First-principles data

Compound & Space group & Case & Method & Remark & Bulk modulus [GPa] & expt. \\
\hline
NaLaHfSnO6 & R3, rhombohedral & - & r2SCAN & - & 159 & - \\
Ti4WCo3 & P4/mmm, tetragonal & - & PBEsol & - & 195 & - \\
BaSrBiTaO6 & R3, rhombohedral & - & PBEsol & - & 122 & - \\
MoRuAg & I4mm & - & PET-OMAD-S (machine-learned potential) & - & 158 & - \\
Co3Pt & Pm-3m & - & HSEsol & - & 152 & - \\
Li2SrSe2 & P-3m1, trigonal & - & PBEsol & - & 39 & - \\
MnCu5 & Cmmm, orthorhombic & - & PBEsol & - & 156 & - \\
WOI4 & I4/m, tetragonal & - & rVV10 & - & 31 & - \\
otavite (CdCO3) & R-3c, rhombohedral & under 4.5 GPa pressure & r2SCAN & - & 128 & CdCO3 (calcite structure, R-3c): bulk modulus = 97 GPa (powder, 300 K, high-pressure energy-dispersive XRD) \\
Mg2Zn3Se4Te & R3m & - & SevenNet-l3i5 (machine-learned potential) & - & 47 & - \\
Sr2BaAl & P4mm, tetragonal & - & HSE06 & - & 16 & - \\
ordered Cs1.5Rb0.5N3Cl & P4, tetragonal & - & PBEsol & - & 17 & - \\
Ti4GaPb & P-6m2, hexagonal & - & PBEsol & - & 123 & - \\
Nb4Mn & I4/m, tetragonal & - & HSE06 & - & 192 & - \\
Zr2AuCu & P4/mmm, tetragonal & - & PET-OMat-S (machine-learned potential) & doubtful: it relaxed to a cell whose proportions differ from the given one's by over 8% & 119 & - \\
Sc2Pt2BiSb & P-4m2, tetragonal & - & PBEsol & - & 118 & - \\
Au5Ni & P4/mmm & - & PBEsol & - & 181 & - \\
SrMgCo2Si2 & P-3m1, trigonal & - & HSEsol & doubtful & 57 & - \\
MoRh & P4/mmm, tetragonal & - & PBEsol & - & 299 & - \\
Ag2Pd2Ni & P2/m, monoclinic & - & EAM (force field) & - & 148 & - \\
Cs2Li2HfSe4 & C222 & - & PET-MAD-S 1.6 (machine-learned potential) & - & 18 & - \\
BaLa2ZnTe5 & I4/mcm, tetragonal & - & PET-MAD-S 1.6 (machine-learned potential) & - & 40 & - \\
CSi9 & I-4, tetragonal & - & PBEsol & - & 109 & - \\
ordered Cd0.5Zn0.5S0.625Se0.375 & P3m1, trigonal & - & PBEsol & - & 63 & - \\